Task: estimate the MACE-MPA-0 (machine-learned potential) result for rhombohedral elemental antimony.
Answer: volume 32.4 Å³/atom
As measured, it has a volume of 29.96 Å³/atom (4 K, diffraction).

Q: What does PBE give for CsMoH₃ (Pm3̄m)?
A: The net magnetic moment is 0.67 μB/atom.

Q: What does rigid-ion Morse (force field) give for CaZnO₂ (P3m1) (-1.5% (112̄0) biaxial strain)?
A: The energy relative to the unstrained cell is 2.124 meV/atom and the mean in-plane stress, positive in tension is -1.407 GPa.

Task: estimate the EAM (force field) result for CuZr (Cm) (remark: doubtful: it relaxed to a cell whose proportions differ from the given one's by over 8%).
Answer: volume 18.2 Å³/atom

Task: estimate the r²SCAN result for ordered Hf₀.₅Ti₀.₅Si (Pmc2₁) (+2.4% axial strain along [100] at fixed cross-section).
Answer: density of states within about 0.2 eV of the Fermi level 0.241 states/eV per atom

Task: estimate the PBE result for Pb3S2Se (P-3m1) (-0.75% uniaxial strain along [11-20]).
Answer: theoretical smallest direct gap 0.216 eV

Task: estimate the r²SCAN result for B2 RuGa (Pm-3m).
Answer: bulk modulus 226 GPa

Q: What does PET-OMat-S (machine-learned potential) give for La₂MnFeO₆ (Fm3̄m)?
A: The volume is 12.1 Å³/atom.

Q: What does PET-OMAD-S (machine-learned potential) give for In₃GaP₂As₂ (Pmm2)?
A: The volume is 25.4 Å³/atom.

Q: What does r²SCAN give for matlockite (PbFCl) (remark: without LO-TO splitting)?
A: The highest zone-center phonon frequency is 295 cm-1.

Q: What does PBEsol give for B4 magnesia (applied [11̄00]–[112̄0] shear of +1.12%)?
A: The energy relative to the unstrained cell is 0.263 meV/atom and the shear stress is 0.508 GPa.

Q: What does PW91 give for fluorite-type CoSi2 (Fm-3m) (-2% biaxial strain in the (001) plane)?
A: The lowest optical phonon at the zone centre (negative if imaginary) is 315.0 cm⁻¹.

Task: estimate the LDA result for K₂Sn₂CS (P3m1).
Answer: theoretical band gap 0.00 eV

Q: What does PBEsol give for AgAsO2 (C2/m)?
A: The mean electron effective mass is 0.59 m_e.

Q: What does PBEsol give for NaVO₂ (C2/m) (+0.5% (001) biaxial strain)?
A: The density of states within about 0.4 eV of the Fermi level is 0.561 states/eV per atom, the largest spin moment on one atom is 1.506 μB, the energy relative to the unstrained cell is 0.334 meV/atom and the mean in-plane stress, positive in tension is 1.320 GPa.
As measured, unstrained NaVO2 (C2/m) has an ordered moment of 0.98 μB (powder, for V).

Q: What does PBE give for ordered HfSi₀.₇₅Ge₀.₂₅ (P2/m)?
A: The mean distance from the Hf site to its 12 nearest neighbours is 2.979 Å.

Q: What does PBE+U give for SrCuTiO₄ (I4mm) (remark: doubtful)?
A: The density of states within about 0.2 eV of the Fermi level is 0.089 states/eV per atom.

Q: What does PBE give for Mn₆InGaC₂ (P4/mmm)?
A: The lattice constant a is 3.855 Å, the lattice constant c is 7.852 Å, the density is 7.660 g/cm³ and the mean distance to the nearest neighbour is 2.088 Å.

Task: estimate the LDA result for ordered Cd₀.₅Zn₀.₅Te (P3m1).
Answer: elastic constant C33 94.07 GPa, elastic constant C44 15.96 GPa, Poisson's ratio (Hill average) 0.327, longitudinal speed of sound in a polycrystal 3.541 km/s, transverse speed of sound in a polycrystal 1.795 km/s and elastic Debye temperature 192.0 K

Task: estimate the PBE result for Li₆MnCl₈ (Fm3̄m).
Answer: volume 18.5 Å³/atom

Q: What does PBEsol give for Mg₁₄SnSb (Amm2) ((001)-plane biaxial strain: -2.4%, cell clamped out of plane) (remark: doubtful)?
A: The energy relative to the unstrained cell is 9.037 meV/atom.

Task: estimate the PBE result for AlBNAs (P3m1) (under 5 GPa pressure).
Answer: volume 12.2 Å³/atom

Q: What does PBE give for ZnGa₂ (P4/mmm) (in the unit cell of CuGa₂)?
A: The density of states within about 0.2 eV of the Fermi level is 0.281 states/eV per atom and the mean Fermi velocity is 12.69 10⁵ m/s.

Task: estimate the PET-OMat-S (machine-learned potential) result for CsInMoS₄ (F4̄3m) (remark: without LO-TO splitting).
Answer: highest zone-center phonon frequency 436 cm-1